Computed values

When Zn₅S₂Se₂Te in No. 160 ((101̄0) in-plane biaxial strain of +1.5%) is calculated with HSE06, the V/N is 23 A^3/atom.
When CuInS2 (I-42d) is measured, the band gap is 1.56 eV (powder, optical transmission). We ran r2SCAN+D3(BJ) on CuAu-ordered CuInS₂ and found that its computed band-gap energy is 0.4 eV.
We ran HSE06 on magnesium hexafluorotitanate in No. 148 (remark: doubtful) and found that its V/N is 14 A^3/atom.
We ran PBEsol on SnAl₆ZnN₈ in No. 111 and found that its V/N is 11 A^3/atom.
When AlB2-type chromium diboride in No. 191 (under +1.5% shear between [11̄00] and [112̄0]) is calculated with r2SCAN, the frequency of the lowest Γ-point optical mode (negative values denote imaginary frequencies) is 421.8 1/cm.
When Sn6O in P-31m is calculated with r2SCAN, the electronic density of states near the Fermi level (within about 0.2 eV) is 0.521 states/eV per atom.
When IrMo₃Ti₄ in No. 47 is calculated with PBEsol (remark: without LO-TO splitting), the highest optical phonon frequency at Γ is 277 1/cm.
We ran r2SCAN on Mg₂BaN₂ in No. 164 (remark: without LO-TO splitting) and found that its highest optical phonon frequency at Γ is 501 1/cm.
When Al₂CuAuTe₄ in No. 121 is calculated with HSE06, the computed direct gap Eg,dir is 1.266 eV and the hole conductivity effective mass (directional harmonic mean) is 0.247 m0.
We ran HSE06 on CrBa₂SbO₆ in No. 225 and found that its computed band-gap energy is 2.7 eV.
We ran r2SCAN on Au₂SrBa₃O₄Br₂ in No. 8 and found that its static εr is 8.
We ran SevenNet-0 (machine-learned potential) on Sn₄Co₂Pd in No. 166 and found that its bulk modulus B0 is 115 GPa.
When Ta4NbMo2 in Cmmm is calculated with PBEsol, the V/N is 17 A^3/atom.
We ran PET-OMat-S (machine-learned potential) on SnMn₂ in No. 129 and found that its frequency of the lowest Γ-point optical mode (negative values denote imaginary frequencies) is 79.83 1/cm.
We ran PET-OMAD-S (machine-learned potential) on Zn₅BeS₃Te₃ in No. 156 (remark: without LO-TO splitting) and found that its highest optical phonon frequency at Γ is 560 1/cm.
When Ni₅CoPtFe in No. 123 is calculated with r2SCAN, the ΔEf is -0.1 eV atom⁻¹.